RPA@r2SCAN gives YOs$_2$Al$_2$B [P4/mmm, no. 123] (remark: doubtful: it includes the strain energy of another functional's geometry) a ΔH$_f$ of -0.5 eV per atom.
rVV10 predicts that Hf$_2$ZrS$_4$Se$_2$ [P3m1, no. 156] has a ΔH$_f$ of -1.6 eV per atom.
PET-OMAD-S (machine-learned potential) predicts that ordered Ga$_{1.5}$Al$_{0.5}$AsN [Cmm2, no. 35] has a ΔH$_f$ of -0.3 eV per atom.
WC gives Ta$_2$NbIn [P4/mmm, no. 123] (remark: doubtful: it includes the strain energy of another functional's geometry) a ΔH$_f$ of 0.0 eV per atom.
r2SCAN gives orthorhombic NaBF$_4$ a ΔH$_f$ of -3.2 eV per atom. In experiments on it, the formation enthalpy is -1844.7 kJ/mol, or -3.1865 eV/atom (298 K).
N12 predicts that Ba3AsCl3 [Pm-3m] has a ΔH$_f$ of -1.9 eV per atom.
PBEsol predicts that Cu$_2$HgCl$_3$I [P1, no. 1] has a ΔH$_f$ of -0.5 eV per atom.
LDA predicts that SnSi$_2$Ge$_3$ [Imm2, no. 44] (remark: doubtful: it includes the strain energy of another functional's geometry) has a ΔH$_f$ of 0.0 eV per atom.
LDA predicts that Ti$_3$Mo$_3$IrAl [R3, no. 146] has a ΔH$_f$ of -0.4 eV per atom.
LDA predicts that BaBi$_2$S$_4$ [R-3m, no. 166] has a ΔH$_f$ of -1.0 eV per atom.
PBEsol predicts that Ge$_2$SnS$_2$Te [P3m1, no. 156] (remark: doubtful: it relaxed to a cell whose proportions differ from the given one's by over 8%) has a ΔH$_f$ of -0.3 eV per atom.
MACE-MPA-0 (machine-learned potential) predicts that Sc4As3Se [Cmmm] has a ΔH$_f$ of -1.5 eV per atom.
PBEsol predicts that TaCo$_2$P$_2$ [P-3m1, no. 164] has a ΔH$_f$ of -0.8 eV per atom.
LDA gives MgHg2ZnTe4 [P3m1] a ΔH$_f$ of -0.4 eV per atom.
PBEsol+D3(BJ) predicts that CsKAgAs [Ama2, no. 40] has a ΔH$_f$ of -0.4 eV per atom.
r2SCAN predicts that PtAuCuZn [Pmmm, no. 47] has a ΔH$_f$ of -0.3 eV per atom.
r2SCAN gives MgHfSiO5 [Cc] a ΔH$_f$ of -3.3 eV per atom.
r2SCAN+SOC gives BaPdInZn$_2$ [I4mm, no. 107] a ΔH$_f$ of -0.4 eV per atom.
PET-OMat-S (machine-learned potential) gives Cu$_2$SnS$_3$ [Imm2, no. 44] a ΔH$_f$ of -0.3 eV per atom. Experiment gives Cu2SnS3 (Cc) a formation enthalpy of -263.8 kJ/mol, or -0.4557 eV/atom (powder, measured enthalpy of 2CuS + SnS reaction).
PBEsol gives WSiC2 [Pmn21] a ΔH$_f$ of 0.3 eV per atom.
rev-vdW-DF2 predicts that Ba$_2$Ag$_5$BiSe$_2$S$_4$ [C2/m, no. 12] (remark: doubtful: it includes the strain energy of another functional's geometry) has a ΔH$_f$ of -0.8 eV per atom.
r2SCAN gives ordered Sn$_{0.25}$Si$_{0.25}$Ge$_{0.5}$ [Pmm2, no. 25] a ΔH$_f$ of 0.1 eV per atom.
HSE06 predicts that ordered Sr$_{0.75}$Ca$_{0.25}$Te [Cmmm, no. 65] has a ΔH$_f$ of -1.9 eV per atom.
r2SCAN gives Ba$_2$Pd$_3$P [Pmm2, no. 25] a ΔH$_f$ of -0.8 eV per atom.